Simulation summary

Within HSE06, the (11-20) surface of Hg2SeTe (space group P3m1) (9.1 Å film) is found to have an electron affinity of 4.46 eV. Within PBE+D3(BJ), a 2D sheet of tungsten(IV) sulfide (space group P63/mmc) (1 layer) is found to have a cleavage energy of 0.55 J/m². Cl substituting for Se (next to 2 Sn and 1 Ta) in TaSnS2Se2 (space group Pm) (1 in 8) was studied in r2SCAN+D3(BJ), where its density of states within about 0.4 eV of the Fermi level equals 0.291 states/eV per atom. Within HSE06, a 2D sheet of orthorhombic germanium(II) sulfide (space group Pnma) (2 layers) is found to have an electron affinity of 3.16 eV. Measurements on GeS (Pnma) find an electron affinity of 4.11 eV (photoemission ionisation energy minus band gap). The (110) face of Heusler LiIrGa2 (10.6 Å film) was studied in r2SCAN (remark: doubtful: it includes the strain energy of another functional's geometry), where its surface energy equals 1.07 J/m². Within PBEsol, a (001) film of LiBr (about 14 Å thick, with Ag for the outermost Li) is found to have an electron affinity of 3.92 eV. Within PBEsol, tetragonal hafnium(II) hydride is found to have a calculated band gap of 0.00 eV. Ca_Sr in Sr2TiFeO6 (space group Fm-3m) (1 in 8) was studied in rVV10+U, where its density of states within about 0.4 eV of the Fermi level equals 0.238 states/eV per atom, its spin polarisation near the Fermi level equals 56.11 %, its net spin moment of the cell equals 15.93 μB and its largest spin moment on one atom equals 3.743 μB. Ti3CN2 (space group C2/c) was studied in MACE-MPA-0 (machine-learned potential), where its lowest optical phonon at the zone centre (negative if imaginary) equals 177.3 cm⁻¹. Neutral Vac_Ta (site 2 of 2) in tantalum(IV) carbide (space group P63mc) (32-atom cell, Ta-rich) was studied in r2SCAN, where its formation energy equals 4.08 eV. AuSbO4 (space group C2/c) was studied in PBE (remark: doubtful), where its hole mass (harmonic mean over directions) equals 4.088 m_e. Within r2SCAN, SnPbSe2 (space group P4/mmm) (remark: doubtful: the cell and its end members may not have kept one structure) is found to have an energy of mixing from PbSe and SnSe in the Fm-3m structure of 7.823 meV/atom. Within PBE, Sn substituting for Al (next to 6 Al and 6 Mn) in VMnAlC (space group P-6m2) (12.5% Sn) is found to have a density of states within about 0.4 eV of the Fermi level of 0.758 states/eV per atom, a spin polarisation near the Fermi level of 5.42 %, a net spin moment of the cell of 11.28 μB and a largest spin moment on one atom of 1.548 μB. Within vdW-DF-cx, Ba4SiGe3O12 (space group P1) is found to have a hole mass (harmonic mean over directions) of 3.779 m_e. Within LDA, a slab cut parallel to the (100) plane of nickel monosilicide (about 8 Å thick, with Al for the outermost Si) (remark: doubtful) is found to have a density of states within about 0.2 eV of the Fermi level of 0.550 states/eV per atom. Within PBEsol, the (100) face of wurtzite-derived zinc silicon nitride (5.2 Å film) is found to have an ionization energy of 5.61 eV. Within r2SCAN, ordered In0.25Ga0.25Al0.5Sb (space group I-42m) is found to have a highest zone-centre vibration of the computed cell of 320.2 cm⁻¹ and an energy of mixing from GaAlSb2 and InAlSb2 in the P-4m2 structure of -0.675 meV/atom. AlNbO4 (space group Cmc21) was studied in PBE (remark: doubtful), where its hole mass (harmonic mean over directions) equals 1.529 m_e. Neutral In_As (next to 3 Al and 1 In) in ordered In0.6Ga0.2Al0.2As (space group Cm) (30-atom cell, from the pure elements) was studied in PET-OMat-S (machine-learned potential), where its formation energy equals 2.44 eV. TiCo2Be (space group Fm-3m) was studied in PBE, where its lattice constant a equals 5.580 Å, its density equals 6.680 g/cm³, its mean distance to the nearest neighbour equals 2.416 Å and its shortest distance between two atoms equals 2.416 Å. Within rev-vdW-DF2, TaSSe (space group P21/m) (remark: doubtful: it includes the strain energy of another functional's geometry) is found to have a formation energy of -1.02 eV per atom. Co2NiCl5Br (space group Cm) was studied in r2SCAN0, where its calculated band gap equals 4.94 eV. Within r2SCAN, a neutral Si vacancy in SnSi2Ge3 (space group I-4m2) (under +1% of biaxial strain in the (001) plane, 54-atom cell, from the pure elements) (remark: doubtful) is found to have a formation energy of 2.20 eV. ordered Hf0.5Ti0.5NBr (space group P21/m) was studied in SevenNet-0+D3(BJ) (machine-learned potential), where its shear modulus (Hill average) equals 24.85 GPa, its Young's modulus (Hill average) equals 62.23 GPa, its highest zone-centre vibration of the computed cell equals 687.3 cm⁻¹ and its Poisson's ratio (Hill average) equals 0.252.